Calculated properties

Crystal & Space group & System & Functional & Result & expt. \\
\hline
RuNiSi$_{2}$ & Pmn2$_{1}$, no. 31 & - & GGA-PBE & lattice constant a 3.048 Å; lattice constant b 5.464 Å; lattice constant c 6.246 Å & - \\
TiNiSi$_{2}$ & Pmn2$_{1}$, no. 31 & - & GGA-PBEsol & lattice constant a 3.785 Å; lattice constant b 5.433 Å; lattice constant c 4.939 Å; density 5.321 g/cm³; mean distance to the nearest neighbour 2.399 Å; shortest distance between two atoms 2.345 Å & - \\
AlBAs$_{2}$ & R3m, no. 160 & zinc substituting for boron, 1 in 7 & GGA-PBE & lattice constant a 3.741 Å; lattice constant c 18.96 Å; mean distance from the doped site to its 4 nearest neighbours 2.472 Å; change in volume per atom 2.365 % & - \\
InSn & Pm-3m & Al substituting for In, 1 in 16 & GGA-PBEsol & lattice constant a 3.725 Å; mean distance from the doped site to its 8 nearest neighbours 3.031 Å; change in volume per atom -0.716 % & - \\
NbMoN2 & P-6m2 & - & GGA-PBEsol & lattice constant a 2.932 Å; lattice constant c 5.447 Å; density 8.881 g/cm³; mean distance to the nearest neighbour 2.165 Å; shortest distance between two atoms 2.157 Å & - \\
HfZrN$_{2}$ & P-6m2, no. 187 & - & GGA-PBE & lattice constant a 3.171 Å; lattice constant c 5.469 Å & - \\
Li$_{4}$Mg$_{2}$SiGeO$_{8}$ & Pm, no. 6 & - & GGA-PBEsol & lattice constant a 4.942 Å; lattice constant b 6.239 Å; lattice constant c 5.433 Å; density 3.024 g/cm³; mean distance to the nearest neighbour 1.797 Å; β of the conventional cell 90.08 ° & - \\
TiNbS4 & Cmmm & P substituting for S (next to 2 Nb and 1 Ti), 1 in 16 & GGA-PBEsol & lattice constant a 8.317 Å; lattice constant b 8.452 Å; lattice constant c 3.316 Å; mean distance from the doped site to its 3 nearest neighbours 2.430 Å; change in volume per atom 0.271 % & - \\
TiSnSe$_{4}$ & P3m1, no. 156 & chlorine substituting for selenium (site 3 of 4), 1 in 16 & r²SCAN+D3(BJ) & lattice constant a 3.699 Å; lattice constant c 12.31 Å; mean distance from the doped site to its 3 nearest neighbours 2.615 Å; change in volume per atom -0.435 % & - \\
defect chalcopyrite ZnGa$_{2}$Te$_{4}$ & - & lead substituting for gallium (site 1 of 2), 1 in 10 & GGA-PBE & lattice constant a 6.121 Å; lattice constant c 12.06 Å; mean distance from the doped site to its 4 nearest neighbours 3.002 Å; change in volume per atom 2.457 % & - \\
TaSiC$_{2}$ & P3m1, no. 156 & under +1.5% of biaxial strain in the (0001) plane (on the ordered crystal's own axes) & GGA-PBE & lattice constant a 3.270 Å; lattice constant c 10.91 Å & - \\
2H-MoS$_{2}$ & - & iodine substituting for sulfur, 6.25% I & PBE+D3(BJ) & lattice constant a 3.164 Å; lattice constant c 12.35 Å; mean distance from the doped site to its 3 nearest neighbours 2.787 Å; change in volume per atom 3.361 % & - \\
ZrN & - & (10-10) film, about 8 Å thick & GGA-PBE & lattice constant a 3.191 Å; lattice constant b 5.496 Å; mean distance to the nearest neighbour 2.242 Å; height between the outermost atoms 6.913 Å & - \\
VSiC$_{2}$ & P3m1, no. 156 & gallium substituting for silicon, 1 in 9 & GGA-PBE & lattice constant a 3.148 Å; lattice constant c 5.245 Å; change in volume per atom 1.077 % & - \\
SiSn & Pmm2 & As substituting for Sn (site 3 of 4), 6.25% As & GGA-PBE & lattice constant a 4.248 Å; lattice constant b 4.296 Å; lattice constant c 12.11 Å; mean distance from the doped site to its 4 nearest neighbours 2.618 Å; change in volume per atom -0.850 % & - \\
Cu$_{2}$ZnO$_{4}$ & Fddd, no. 70 & - & GGA-PBE & lattice constant a 7.734 Å; lattice constant b 7.735 Å; lattice constant c 10.85 Å & - \\
VAs & P63/mmc & - & GGA-PBEsol & lattice constant a 3.225 Å; lattice constant c 6.540 Å; density 7.094 g/cm³; mean distance to the nearest neighbour 2.478 Å; mean distance from As to its 6 nearest neighbours 2.478 Å & VAs (Pnma): density = 6.28 g/cm³ \\
HfSTe & P3m1 & P substituting for S, 1 in 9 & r²SCAN+D3(BJ) & lattice constant a 3.768 Å; lattice constant c 6.403 Å; mean distance from the doped site to its 3 nearest neighbours 2.506 Å; change in volume per atom -0.496 % & - \\
WPdGe & P-62m, no. 189 & - & GGA-PBEsol & lattice constant a 6.261 Å; lattice constant c 3.952 Å; density 13.47 g/cm³; mean distance to the nearest neighbour 2.473 Å; mean distance from Ge to its 3 nearest neighbours 2.428 Å & - \\
HfVMo$_{2}$ & P2/m, no. 10 & - & GGA-PBEsol & lattice constant a 2.851 Å; lattice constant b 4.308 Å; lattice constant c 5.244 Å; β of the conventional cell 99.61 ° & - \\
C14 Be$_{2}$Mo & - & - & GGA-PBEsol & lattice constant a 4.422 Å; lattice constant c 7.262 Å & a = 4.442, c = 7.356 Å (MgZn2 type) \\
LaNiC$_{2}$ & Amm2, no. 38 & - & GGA-PBE & lattice constant a 3.991 Å; lattice constant b 4.572 Å; lattice constant c 6.142 Å; density 6.568 g/cm³; mean distance to the nearest neighbour 1.878 Å; shortest distance between two atoms 1.363 Å & a = 3.956, b = 4.563, c = 6.204 Å (on the paper's own axes) \\
SiC & I-4m2 & B substituting for C, under +1% of biaxial strain in the (001) plane, 1 in 16 & GGA-PBE & lattice constant a 3.133 Å; lattice constant c 4.375 Å; mean distance from the doped site to its 4 nearest neighbours 1.956 Å; change in volume per atom 0.693 % & - \\
alpha-GeSe & Pnma, no. 62 & - & rev-vdW-DF2 & lattice constant a 11.00 Å; lattice constant b 3.891 Å; lattice constant c 4.381 Å; density 5.368 g/cm³; mean distance to the nearest neighbour 2.589 Å; mean spacing of the layers 5.502 Å & a = 10.842, b = 3.839, c = 4.395 Å (295 K, powder XRD, on the paper's own axes), density = 5.6 g/cm³ \\
ZrTi$_{3}$Cr$_{2}$N$_{6}$ & P2/m, no. 10 & - & GGA-PBEsol & lattice constant a 5.197 Å; lattice constant b 3.016 Å; lattice constant c 7.242 Å; β of the conventional cell 90.16 ° & - \\
gamma-NaFeO$_{2}$ & - & - & GGA-PBEsol & lattice constant a 5.557 Å; lattice constant c 7.079 Å & a = 5.631, c = 7.377 Å (γ, 1373 K, neutron powder diffraction) \\
MoSSe & P-6m2, no. 187 & tantalum substituting for molybdenum (next to 6 S), 1 in 8 & r²SCAN+D3(BJ) & lattice constant a 3.261 Å; lattice constant c 12.51 Å; mean distance from the doped site to its 6 nearest neighbours 2.444 Å; change in volume per atom 0.507 % & - \\
perovskite KNiF$_{3}$ & - & copper substituting for nickel, 1 in 6 & GGA-PBE & lattice constant a 4.060 Å; mean distance from the doped site to its 6 nearest neighbours 2.072 Å; change in volume per atom 0.375 % & - \\
Zr$_{2}$CS MAX phase & - & - & GGA-PBEsol & lattice constant a 3.386 Å; lattice constant c 12.10 Å & a = 3.4, c = 12.13 Å (MAX phase) \\
Ta$_{4}$CN & P-3m1, no. 164 & sulfur substituting for carbon, 1 in 4 & GGA-PBEsol & lattice constant a 3.135 Å; lattice constant c 9.713 Å; mean distance from the doped site to its 6 nearest neighbours 2.306 Å; change in volume per atom 2.727 % & - \\
MnGa2S4 & I-4 & - & GGA-PBEsol & lattice constant a 5.363 Å; lattice constant c 10.32 Å & a = 5.46 Å (single crystal, X-ray diffraction) \\
BaCaTi$_{2}$O$_{6}$ & Pmm2, no. 25 & lead substituting for calcium, 1 in 4 & GGA-PBE & lattice constant a 3.885 Å; lattice constant b 7.777 Å; lattice constant c 4.403 Å; mean distance from the doped site to its 4 nearest neighbours 2.504 Å; change in volume per atom 1.222 % & - \\